B2 YMg (Pm-3m): calculated and measured properties

Volume: calculated: PBE0 27.76 Å³/atom; r2SCAN+rVV10 27.52 Å³/atom; B3LYP 27.97 Å³/atom; HSEsol 27.1 Å³/atom; DFT-PBE 27.46 Å³/atom; BEEF-vdW 27.52 Å³/atom; r2SCANh 27.87 Å³/atom; vdW-DF2 27.92 Å³/atom; DFT-PBEsol 26.54 Å³/atom; DFT (LDA) 25.44 Å³/atom; BLYP 28 Å³/atom; DFT-HSE06 27.76 Å³/atom; r2SCAN+D3 27.2 Å³/atom; rVV10 27.18 Å³/atom | experiment: 27.65 Å³/atom (diffraction)
C12: calculated: PBE+D3 36.8 GPa; r2SCAN+D4 37.2 GPa; DFT-r2SCAN 35.78 GPa; revPBE+D3 36.2 GPa; RPBE 34.2 GPa; HSE12+SOC 37.15 GPa; DFT (LDA) 40.1 GPa; DFT-HSE06 35.87 GPa; r2SCANh 36.6 GPa; DFT-PBEsol 38.08 GPa; PET-OMat-S (machine-learned potential) 34 GPa; DFT-PBE 36.2 GPa; PBE0 36.5 GPa; PET-OMAD-S (machine-learned potential) 35.35 GPa | experiment: 36.4 GPa
C44: calculated: DFT-r2SCAN 44.83 GPa; HSEsol 45.5 GPa; HSE12+SOC 48.3 GPa; SCAN 44.2 GPa; DFT (LDA) 41.9 GPa; r2SCAN+rVV10 44.5 GPa; DFT-PBEsol 40.06 GPa; MS2 47.3 GPa; MACE-MPA-0 (machine-learned potential) 42.83 GPa; PBE0 46.7 GPa; DFT-HSE06 45.4 GPa; revTPSS 42 GPa; RPBE 37.6 GPa; revPBE 37.6 GPa | experiment: 39 GPa